DFT results

[r2SCAN+rVV10] CrTiBr6 (P-31c): largest atomic moment = 2.87 μB, magnetisation = 0.00 T, lead of parallel spins over the best other order = -6 meV per magnetic atom
[DFT-PBE] hexagonal perovskite RbNiCl3: largest atomic moment = 1.46 μB, magnetisation = 0.00 T, lead of parallel spins over the best other order = -8 meV per magnetic atom [measured: ordered moment 1.3 μB (for Ni, at a low temperature, by neutron scattering)]
[r2SCAN+U] Rb2ScTiCl6 (P-3m1): largest atomic moment = 1.77 μB, magnetisation = 0.00 T, lead of parallel spins over the best other order = -2 meV per magnetic atom
[DFT-r2SCAN] KFe4Sb12 (Im-3): largest atomic moment = 1.68 μB, magnetisation = 0.00 T, size of the spin polarisation at Fermi level = 0.0 %, lead of parallel spins over the best other order = -53 meV per magnetic atom
[DFT-PBE] Cs2BaEuI6 (P31c): largest atomic moment = 6.91 μB, magnetisation = 0.14 T, lead of parallel spins over the best other order = 0.0 meV per magnetic atom
[DFT-r2SCAN] Li2ZrV2O5 (C2/m): largest atomic moment = 1.98 μB, magnetisation = 0.00 T, lead of parallel spins over the best other order = -315.9 meV per magnetic atom
[DFT-r2SCAN] Fe3O2(SO4)2 (P-1): largest atomic moment = 3.80 μB, magnetisation = 0.27 T, size of the spin polarisation at Fermi level = 100 %, lead of parallel spins over the best other order = -149 meV per magnetic atom
[DFT-r2SCAN] Ba2Cu2CoO2S2 (I4/mmm): largest atomic moment = 2.38 μB, magnetisation = 0.00 T [measured: ordered moment 4.5 μB (for Co, 5 K, powder neutron diffraction)]
[r2SCAN+U] Cs2MnBr2Cl4 (I4/mmm): largest atomic moment = 3.28 μB, magnetisation = 0.00 T, lead of parallel spins over the best other order = -3 meV per magnetic atom
[r2SCAN+rVV10] TaNb2WS8 (Cm): largest atomic moment = 0.13 μB, magnetisation = 0.05 T, size of the spin polarisation at Fermi level = 8 %, lead of parallel spins over the best other order = 7.2 meV per magnetic atom
[DFT-r2SCAN] Cr2(CN2)3 (R-3c) (remark: the magnetic order is undecided): largest atomic moment = 2.48 μB, magnetisation = 0.57 T
[DFT-r2SCAN] HfWF3 (Pmmm): largest atomic moment = 1.27 μB, magnetisation = 0.00 T, size of the spin polarisation at Fermi level = 0.0 %
[DFT-r2SCAN] Sc2Co3Al (P6_3/mmc): largest atomic moment = 1.63 μB, magnetisation = 0.49 T, size of the spin polarisation at Fermi level = 48 %, lead of parallel spins over the best other order = 6.3 meV per magnetic atom
[DFT-r2SCAN] Mg2Mn3Pt5 (P4/m): largest atomic moment = 4.06 μB, magnetisation = 0.00 T, size of the spin polarisation at Fermi level = 0.0 %, lead of parallel spins over the best other order = -136.9 meV per magnetic atom
[r2SCAN+U] CeMo2O7 (I4/mmm): largest atomic moment = 0.89 μB, magnetisation = 0.00 T, size of the spin polarisation at Fermi level = 0.0 %
[DFT-r2SCAN] CsCr5S8 (C2/m): largest atomic moment = 2.75 μB, magnetisation = 0.00 T, lead of parallel spins over the best other order = -13 meV per magnetic atom
[DFT-r2SCAN] Cu4Rh5O10 (C2/m): largest atomic moment = 0.27 μB, magnetisation = 0.05 T, size of the spin polarisation at Fermi level = 30 %, lead of parallel spins over the best other order = 0.0 meV per magnetic atom
[DFT-r2SCAN] La3Pt2Sn3 (P-6): largest atomic moment = 0.07 μB, magnetisation = 0.00 T, size of the spin polarisation at Fermi level = 0.0 %, lead of parallel spins over the best other order = -11 meV per magnetic atom
[DFT-r2SCAN] LiMn2SnS6 (P-31m): largest atomic moment = 3.48 μB, magnetisation = 0.41 T, size of the spin polarisation at Fermi level = 100 %, lead of parallel spins over the best other order = 13.3 meV per magnetic atom
[r2SCAN+U] K3Co2O5 (P1) (remark: the magnetic order is undecided): largest atomic moment = 2.90 μB, magnetisation = 0.07 T, lead of parallel spins over the best other order = -259 meV per magnetic atom
[DFT-r2SCAN] Ca13Ni6 (Im-3): largest atomic moment = 0.30 μB, magnetisation = 0.05 T, size of the spin polarisation at Fermi level = 5 %, lead of parallel spins over the best other order = 0.0 meV per magnetic atom
[DFT-r2SCAN] CuMnO3 (Pnma): largest atomic moment = 2.35 μB, magnetisation = 0.46 T, size of the spin polarisation at Fermi level = 100 %, lead of parallel spins over the best other order = 11.7 meV per magnetic atom
[r2SCAN+U+rVV10] CoWCl5 (C222_1): largest atomic moment = 2.62 μB, magnetisation = 0.00 T
[DFT-PBE] TiFeSi (P-62m): largest atomic moment = 1.15 μB, magnetisation = 0.11 T, size of the spin polarisation at Fermi level = 51 %, lead of parallel spins over the best other order = -16 meV per magnetic atom